Simulation summary

monoclinic CrMn2I6 [No. 12], +1% (001) biaxial strain by vdW-DF => maximum local spin moment 4.499 Bohr magnetons
Ta3Ru3AgAl [Pmm2] by DFT (PBEsol) => density of electronic states g(E) within roughly 0.2 eV on either side of the Fermi level 0.728 states/eV per atom, Hill shear modulus 79.47 GPa, Young's modulus (Voigt–Reuss–Hill average) 213.3 GPa, Poisson's ratio (Voigt–Reuss–Hill average) 0.342, longitudinal sound speed in the polycrystalline material 5.018 km s⁻¹, speed of sound (shear waves, polycrystal) 2.457 km s⁻¹
rhombohedral CdHfO3 [No. 148], lattice parameters set to CaHfO3 values by r2SCAN meta-GGA => computed energy band gap 3.41 eV
trigonal Zr3Pt2NiSi3 [No. 156], lattice parameters set to Ti3Pt2NiSi3 values by WC => directional harmonic mean hole mass ⟨1/m_h*⟩⁻¹ 1.271 mₑ
NiInSn [F-43m] by HSE06 hybrid DFT => density of electronic states g(E) within roughly 0.2 eV on either side of the Fermi level 0.264 states/eV per atom, average Fermi velocity 12.85 10⁵ m/s
cubic Li2MoSe4 [No. 227] by PBEsol+U => average electron effective mass 0.46 mₑ
α-tetrathiafulvalene (C6H4S4), at 0.5 GPa by r2SCAN+D3(BJ) => mean atomic volume 13.1 Å³ per atom; vs observed: C6H4S4 (P21/c) at ambient pressure: volume 14.38 Å³/atom (290 K, diffraction)
rhombohedral Sc2FeCo3 [No. 166] by PBEsol+SOC => total magnetic moment per atom 0.52 μB per atom
MnCr2SnO6 [R3] by HSE06 hybrid DFT => total magnetic moment per atom 0.10 μB per atom
PbP2O6F2 [P-3] by MS2 => computed smallest valence-to-conduction band gap at the same k-point 3.366 eV
Ba2ZrGeO6 [P4/mmm] by HSE06 hybrid DFT => cell length a 5.653 Å, c-axis lattice parameter 4.136 Å, ρ_calc 6.715 g cm⁻³, mean nearest-neighbor separation 2.137 Å
orthorhombic Ba2SiS4 [No. 40], lattice parameters set to Sr2SiS4 values by HSE06 hybrid DFT => computed smallest valence-to-conduction band gap at the same k-point 4.155 eV